Simulation summary

At the r²SCANh level, monoclinic titanium orthosilicate (TiSiO$_{4}$) in No. 3 shows a calculated smallest direct gap of 5.207 eV. At the MACE-MPA-0 (machine-learned potential) level, tetragonal Li$_{2}$CoSe$_{2}$ in No. 115 (remark: not the ground state) shows a lowest optical phonon at the zone centre (negative if imaginary) of 95.96 cm⁻¹. According to PET-OMat-S (machine-learned potential), tetragonal Pt$_{5}$InAs in No. 123 (at the lattice parameters of Pt$_{5}$InSi) has a lowest optical phonon at the zone centre (negative if imaginary) of 66.58 cm⁻¹. According to HSE06, a 2D form of zinc(II) selenide (ZnSe) has an ionization potential of 5.5 eV. At the LDA (VWN) level, rhombohedral dicalcium nitride (Ca$_{2}$N) in No. 166 shows a density of states within about 0.2 eV of the Fermi level of 0.309 states/eV per atom and a mean Fermi velocity of 4.485 10⁵ m/s. According to PBEsol, monoclinic GaIn$_{2}$Sb$_{3}$ in No. 9 has a volume of 33 Å³/atom. According to PBEsol, cubic BaTiO3 in Pm-3m has a formation energy of -3.3 eV/atom. In the lab, BaTiO3 (P4mm) shows a formation enthalpy of -1660 kJ/mol (298 K, Barin's thermochemical tables). At the PBEsol level, TiN in P-6m2 shows a volume of 10 Å³/atom. Experimentally, TiN (Fm-3m) has a volume of 9.51 Å³/atom (diffraction). At the MACE-MPA-0 (machine-learned potential) level, tetragonal CaSnZr$_{2}$O$_{6}$ in No. 123 (remark: without LO-TO splitting) shows a highest zone-center phonon of 771 cm-1. According to PBE, tetragonal Al2GaInP4 in #115 has a formation energy of -0.5 eV/atom. At the PBEsol level, hexagonal TaW$_{2}$Mo$_{2}$C$_{5}$ in No. 187 shows a longitudinal speed of sound in a polycrystal of 7.375 km/s, a transverse speed of sound in a polycrystal of 4.352 km/s and an elastic Debye temperature of 657.2 K. At the PBE level, tetragonal Pb$_{2}$AlNbO$_{6}$ in No. 123 shows a lowest optical phonon at the zone centre (negative if imaginary) of -119.3 cm⁻¹. According to PBE0, monoclinic TiSe$_{2}$O$_{6}$ in No. 14 has a calculated smallest direct gap of 4.700 eV. According to PBEsol, trigonal MgZnO$_{2}$ in No. 164 (uniaxial [11$\bar{2}$0] strain of -1.2%) has an electron effective mass of 0.30 m_e. At the PBE level, cubic TiCo in No. 221 (remark: not the ground state) shows a density of states within about 0.2 eV of the Fermi level of 0.859 states/eV per atom, a mean Fermi velocity of 3.491 10⁵ m/s, a spin polarisation near the Fermi level of 47.88 %, a shear modulus (Hill average) of 69.35 GPa, a Young's modulus (Hill average) of 182.6 GPa and an elastic constant C11 of 259.9 GPa. Measurements on it find a shear modulus of 54 GPa, a Young's modulus of 143 GPa and a C11 of 203 GPa (rectangular parallelepiped resonance). According to HSE06@PBE, zinc-blende aluminium phosphide has a calculated smallest direct gap of 4.138 eV. Measurements on it find a smallest direct gap of 3.62 eV. According to r²SCAN, TiPtSi in Pnma (+2.4% biaxial strain in the (100) plane) has a lattice constant a of 6.223 Å, a lattice constant b of 3.888 Å, a lattice constant c of 7.526 Å, a density of 9.888 g/cm³, a mean distance to the nearest neighbour of 2.504 Å and a shortest distance from Ti to its first shell of neighbours of 2.661 Å. When TiPtSi (Pnma) is measured, a = 6.335, b = 3.801, c = 7.336 Å (powder XRD, on the paper's own axes). At the PBE level, thortveitite (scandium disilicate) in No. 12 shows a hole mass (harmonic mean over directions) of 3.247 m_e. According to PBE, orthorhombic tantalum trialuminide (TaAl$_{3}$) in No. 44 has a density of 6.623 g/cm³, a mean distance to the nearest neighbour of 2.817 Å, a lattice constant a of 2.913 Å, a lattice constant b of 9.200 Å, a lattice constant c of 4.900 Å and a mean distance from the Ta site to its 12 nearest neighbours of 2.850 Å. In experiments on TaAl3 (I4/mmm), the density is 7.02 g/cm³ (given as specific gravity). According to LDA, monoclinic Ta$_{4}$NbV$_{3}$C$_{4}$ in No. 6 (remark: doubtful: it includes the strain energy of another functional's geometry) has a formation energy of -0.5 eV/atom. According to SCAN, AlB2-type hafnium diboride has a density of states within about 0.2 eV of the Fermi level of 0.096 states/eV per atom. At the LDA level, SrFe2PbO6 in P4/mmm shows a density of states within about 0.2 eV of the Fermi level of 0.325 states/eV per atom, a spin polarisation near the Fermi level of -9.10 % and a largest spin moment on one atom of 2.523 μB. According to PBEsol, monoclinic Co$_{2}$InSb in No. 12 has a lattice constant a of 12.20 Å, a lattice constant b of 4.142 Å, a lattice constant c of 5.104 Å, a density of 9.227 g/cm³, a mean distance to the nearest neighbour of 2.526 Å and a β of the conventional cell of 98.30 °. According to HSE06@PBE, rhombohedral K$_{2}$ReCl$_{3}$Br$_{3}$ in No. 160 ([0001], [1$\bar{1}$00] shear strain component = +4.5%) has a magnetic moment of 0.3 μB/atom. At the LDA level, a 2D form of silicon phosphide (SiP) shows an ionization potential of 6.0 eV. According to r²SCAN, tetragonal Ge$_{2}$Si in No. 139 has a mean Fermi velocity of 11.81 10⁵ m/s. At the LDA level, Cd2SbBr in P3m1 (on the lattice of Cd2AsBr) shows a density of states within about 0.2 eV of the Fermi level of 0.172 states/eV per atom. According to PET-OMat-S (machine-learned potential), WC-type niobium mononitride in No. 187 (-3.6% biaxial strain in (10$\bar{1}$0), no Poisson relaxation) has a lowest optical phonon at the zone centre (negative if imaginary) of 587.2 cm⁻¹. At the PBEsol level, tetragonal Sr2SnRuO6 in I4/m shows a volume of 13 Å³/atom. According to PBEsol, orthorhombic Ir$_{3}$Co$_{5}$ in No. 42 (-2.4% (100) biaxial strain) has a lattice constant a of 5.298 Å, a lattice constant b of 8.099 Å, a lattice constant c of 8.641 Å, a density of 15.61 g/cm³, a mean distance to the nearest neighbour of 2.476 Å and a shortest distance from Ir to its first shell of neighbours of 2.462 Å. According to MACE-MPA-0 (machine-learned potential), SrCaCd4Sb4 in P-3m1 (+0.5% biaxial strain in the (0001) plane) has an energy relative to the unstrained cell of 0.367 meV/atom and a mean in-plane stress, positive in tension of 0.384 GPa. At the SCAN level, tetragonal VNbO$_{4}$ in No. 119 (remark: doubtful: it includes the strain energy of another functional's geometry) shows an energy relative to the Pc structure of 37.48 meV/atom.